Computed values

InBr (space group Cmcm); r2SCAN meta-GGA; computed bandgap 1.30 eV; vs measured: band gap = 2.13 eV (an indirect exciton gap, at 2 K, by wavelength-modulated absorption, on a single crystal)
cubic barium titanium oxide, under biaxial strain of -4.5% in the (110) plane; rigid-ion Morse (force field); average volume per atom 12.1 Å³ per atom; vs measured: unstrained BaTiO3 (Pm-3m): volume = 13.61 Å³/atom (diffraction)